Calculated properties

SrPbZrTiO6 in #216
functional: GGA-PBE
remark: doubtful
conduction-band effective mass: 0.69 m₀

Ba2SnPbO6 in Fm-3m, -0.8% biaxial strain in the (110) plane
functional: GGA-PBEsol
average volume per atom: 15 A^3/atom

AlB2N3 in #63
functional: rev-vdW-DF2
average volume per atom: 9 A^3/atom

MgSnO2 in #99
functional: MACE-MPA-0+D3(BJ) (machine-learned potential)
average volume per atom: 17 A^3/atom

CoNi3B2 in #42, under uniaxial strain of +3% in the [001] direction, other dimensions fixed
functional: GGA-PBE
calculated band gap: 0.0 eV

ZrTiO4 in #115
functional: MACE-MPA-0 (machine-learned potential)
average volume per atom: 11 A^3/atom

CdNi2O4 in Fd-3m
functional: GGA-PBEsol
cell length a: 8.450 Å
ρ: 6.468 g cm⁻³
average nearest-neighbour interatomic distance: 1.977 Å
closest interatomic contact involving nickel: 1.950 Å

wurtzite CdSe in #186, ε_[0001] = +0.5%, uniaxial
functional: PET-OMat-S+D3(BJ) (machine-learned potential)
E_strain: 0.132 meV atom⁻¹
σ_uniaxial (tensile > 0): 0.293 GPa

ilmenite-type CoTiO3, +1.5% equibiaxial strain in (10-10)
functional: rigid-ion Morse (force field)
average volume per atom: 11 A^3/atom
measured: unstrained CoTiO3 (R-3): volume 10.31 Å³/atom (diffraction)

Bi3SbTe6 in #160
functional: PBE+D3(BJ)
cell length a: 4.357 Å
lattice parameter c: 60.36 Å
ρ: 7.602 g cm⁻³
average nearest-neighbour interatomic distance: 3.084 Å
shortest bond length from Sb to its first coordination sphere: 3.019 Å
maximum first-shell Sb–neighbour separation r_max: 3.163 Å

Ga3PAs2 in #156, P3m1 ordering, 17% unlike pairs
functional: GGA-PBEsol
average volume per atom: 22 A^3/atom

Fe5Pt3Ni2 in #123, ε_[100] = +1.5%, uniaxial
functional: PET-OMat-S (machine-learned potential)
average volume per atom: 13 A^3/atom

In3Ga2P5 in #160, ε_[11-20] = -1.5%, uniaxial
functional: GFN1-xTB (tight binding)
average volume per atom: 24 A^3/atom

Co2PtPdSi2 in #115
functional: GGA-PBE
cell length a: 3.903 Å
lattice parameter c: 5.459 Å
ρ: 9.493 g cm⁻³
average nearest-neighbour interatomic distance: 2.352 Å
shortest bond length from Pd to its first coordination sphere: 2.489 Å
maximum first-shell Pd–neighbour separation r_max: 2.760 Å

Li4ZrTiSi2O10 in #99, -1.2% equibiaxial strain in (001)
functional: LAK
average volume per atom: 11 A^3/atom

Al2PAs in #115
functional: GGA-PBEsol
compression modulus: 79 GPa